Calculated properties

Al$_3$Ga$_3$Sb$_2$PAs$_3$(010) slab (#8), t$_{film}$ = 6.1 Å by GW (G₀W₀@PBEsol) => theoretical lowest direct bandgap 1.500 eV
SnAg$_2$Se$_2$Te(010) slab (#36), t$_{film}$ = 11.3 Å by LDA => theoretical lowest direct bandgap 0.562 eV
Pb3ZnSTe3 (Amm2), (110) surface, 10.3 Å film by PBEsol => theoretical lowest direct bandgap 0.991 eV
RbAu2AsS4 (100) surface (I222, No. 23), 9.3 Å slab by HISS => theoretical lowest direct bandgap 2.557 eV
ordered Cd$_{0.4}$Zn$_{0.6}$S$_{0.8}$Se$_{0.2}$(100) slab (#119), t$_{film}$ = 3.9 Å by HSE06 => theoretical lowest direct bandgap 3.282 eV
AuCuCs$_2$Cl$_6$(100) slab (#139), t$_{film}$ = 14.2 Å by PBEsol => theoretical lowest direct bandgap 0.734 eV
ordered MgS$_{0.5}$Te$_{0.5}$(110) slab (#122), t$_{film}$ = 6.4 Å by TPSS => theoretical lowest direct bandgap 2.648 eV
ordered Hf$_{0.75}$Ti$_{0.25}$S$_2$ (#166), sheet, 3 monolayers by HSEsol+SOC => theoretical lowest direct bandgap 1.310 eV
SnKFI$_2$ (#11), sheet, 2 monolayers by r2SCAN+rVV10 => theoretical lowest direct bandgap 3.038 eV
Bi5SbSe2Te7 (Cm), sheet, 2 layers by HSE06+D3 => theoretical lowest direct bandgap 0.918 eV
LiLa2SbO6 (P21/c) by PBEsol => theoretical lowest direct bandgap 4.382 eV
MoReS4 (Cm), sheet, 2 layers by HSE06+D3(BJ) => theoretical lowest direct bandgap 1.211 eV
Bi$_2$CaO$_4$ (#43) by HSE06 => theoretical lowest direct bandgap 2.235 eV, hole conductivity effective mass (directional harmonic mean) 0.595 m_e
ZnCa$_5$O$_6$(010) slab (#12), t$_{film}$ = 14.9 Å by PBEsol => theoretical lowest direct bandgap 2.114 eV
RhKSe$_2$(11-20) slab (#164), t$_{film}$ = 9.6 Å by HSE06 => theoretical lowest direct bandgap 1.070 eV
ZnCd$_2$Se$_3$(11-20) slab (#156), t$_{film}$ = 6.3 Å by HISS => theoretical lowest direct bandgap 2.831 eV [expt.: bulk ZnCd2Se3 (alloy, P63mc): band gap = 1.99 eV (295 K, photoluminescence)]
GeS$_2$(100) slab (#43), t$_{film}$ = 9.2 Å by N12-SX => theoretical lowest direct bandgap 2.541 eV
IrSbTe (#198) by SCAN => theoretical lowest direct bandgap 1.231 eV
CdAs2 (P41212), (001) surface, 15.4 Å film by HSE06 => theoretical lowest direct bandgap 1.897 eV
Ga$_2$CuAsSe$_2$ (#36) by LDA+U => theoretical lowest direct bandgap 0.305 eV
ordered Mg$_{0.25}$Cd$_{0.5}$Zn$_{0.25}$S(11-20) slab (#160), t$_{film}$ = 8.0 Å by PBEsol => theoretical lowest direct bandgap 2.140 eV
IrPTe(001) slab (#198), t$_{film}$ = 12.0 Å by r2SCAN => theoretical lowest direct bandgap 0.515 eV
PtSn$_2$S$_6$ (#12) by optB86b-vdW => theoretical lowest direct bandgap 1.524 eV
Ba$_3$Na$_3$AsSb$_2$ (#189) by HSE06 => theoretical lowest direct bandgap 1.262 eV